First-principles data

Crystal, Symmetry, measured, Theory, Average volume per atom [Å³ per atom]
Co1 K1 Se2, "R3m, no. 160", -, r2SCAN, 21.3
Si, P21/m, "Si (Fd-3m): volume = 20.02 Å³/atom (298 K, diffraction)", r2SCAN, 20.7